{"formula": "AuPdSi2", "sg": "Cmcm", "xc": "DFT (PBE)", "density ρ [g/cc]": 9.096, "nearest-neighbor distance averaged over all atoms [angstrom]": 2.532, "unit cell dimension a [angstrom]": 3.703, "unit-cell parameter b [angstrom]": 19.76, "unit-cell edge length c [angstrom]": 3.588, "⟨dNN⟩ (Au site, 10-fold coordination) [angstrom]": 2.936}
{"formula": "HfVN2", "sg": "P4/mmm", "case": "on the lattice of HfNbN2", "xc": "PW91", "calculated band gap [eV]": 0.00}
{"formula": "SnSi3C2Ge2", "sg": "Cm", "case": "-1% biaxial strain parallel to (001)", "xc": "GFN1-xTB (tight binding)", "volume per atom [Å3/atom]": 16.8}
{"formula": "TiVFe2", "sg": "P4/mmm", "case": "+3.6% uniaxial strain parallel to [001]", "xc": "DFT-LDA", "total magnetic moment per atom [μB per atom]": 0.12}
{"formula": "Sb2S3", "case": "sheet, -2% uniaxial strain in its plane, at right angles to a shortest lattice vector", "xc": "DFT (PBEsol)", "remark": "doubtful: the k-points may have missed a band edge, or a crossing of bands", "hole conductivity effective mass (directional harmonic mean) [m_0]": 0.874}
{"formula": "In3Al3PAs5", "sg": "P3m1", "case": "+3% biaxial strain parallel to (0001)", "xc": "DFT-LDA", "remark": "doubtful", "ΔE vs. the undeformed cell [meV/atom]": 18.52}
{"formula": "InGe", "sg": "F-43m", "xc": "r2SCAN+rVV10", "electronic DOS in a window of about ±0.2 eV centered on the Fermi energy [states/eV per atom]": 0.647, "mean carrier speed at the Fermi energy [10⁵ m/s]": 7.253, "c11 [GPa]": 44.86, "c12 [GPa]": 49.86, "c44 [GPa]": -0.73}
{"formula": "ordered W0.5Mo0.5Te2", "case": "two-dimensional (2D) nanosheet, in-plane uniaxial ε = +0.75%, ⊥ shortest lattice translation", "xc": "DFT (PBEsol)", "calculated smallest direct gap [eV]": 1.153}
{"formula": "4H-ZnS", "case": "-0.75% biaxial strain parallel to (0001)", "expt.": "unstrained ZnS (cubic, F-43m): static permittivity = 8.32", "xc": "DFT (PBEsol)", "static dielectric constant ε0": 8.8}
{"formula": "GaSe", "sg": "P-6m2", "expt.": "band gap = 2.03 eV (300 K, quoted from Bube 1960)", "xc": "GW (G0W0 from PBEsol)", "calculated band gap [eV]": 1.57}
{"formula": "Mo3Nb2VS12", "case": "two-dimensional (2D) nanosheet, both in-plane lattice constants changed by +3%", "xc": "MS2", "WF [eV]": 6.20}
{"formula": "Co3NiHf4", "sg": "Im-3m", "xc": "PET-OMat-S (machine-learned potential)", "ΔHf [eV atom⁻¹]": -0.40}
{"formula": "Co7Cu", "sg": "C2/m", "case": "-1% uniaxial strain along [001]", "xc": "vdW-DF-C09", "electronic DOS in a window of about ±0.2 eV centered on the Fermi energy [states/eV per atom]": 1.119, "spin polarization near EF [%]": -71.24, "maximum site-projected spin moment [μ_B]": 1.593}
{"formula": "ZrS2", "case": "two-dimensional (2D) nanosheet, uniaxial strain of +1.5% parallel to the shortest primitive vector, no Poisson relaxation", "xc": "DFT-LDA", "calculated smallest direct gap [eV]": 1.464}
{"formula": "RuMoP", "sg": "P-62m", "case": "on the lattice of ZrMoP", "xc": "DFT (PBEsol)", "total magnetic moment per atom [μB per atom]": 0.13}
{"formula": "BiYO2Te", "sg": "I4mm", "xc": "DFT-LDA", "volume per atom [Å3/atom]": 18.6}
{"formula": "Nb4SiCN2", "sg": "C2/m", "xc": "DFT-LDA", "calculated band gap [eV]": 0.00}
{"formula": "BiSbSe4", "sg": "Cmmm", "xc": "DFT (PBEsol)", "ΔHf [eV atom⁻¹]": 0.04}
{"formula": "ordered Cd0.5Zn0.5S", "sg": "P3m1", "xc": "DFT (PBEsol)", "hole conductivity effective mass (directional harmonic mean) [m_0]": 0.366}
{"formula": "CaZrO3", "sg": "P4mm", "xc": "r2SCAN meta-GGA", "electron effective mass [m_0]": 0.68}
{"formula": "Ta2Nb4O15", "sg": "Cm", "xc": "DFT (PBEsol)", "calculated band gap [eV]": 2.69}
{"formula": "Fe4SeTe3", "sg": "P4mm", "xc": "DFT-LDA", "electronic DOS in a window of about ±0.2 eV centered on the Fermi energy [states/eV per atom]": 0.676, "spin polarization near EF [%]": 17.01, "maximum site-projected spin moment [μ_B]": 2.303}
{"formula": "δ-TiCu", "sg": "P4/mmm", "expt.": "volume = 14.08 Å³/atom (diffraction)", "xc": "DFT (PBEsol)", "volume per atom [Å3/atom]": 13.7}
{"formula": "Ti3VO8", "sg": "P-4m2", "case": "+1.6% uniaxial strain parallel to [001]", "xc": "rSCAN", "total magnetic moment per atom [μB per atom]": 0.08}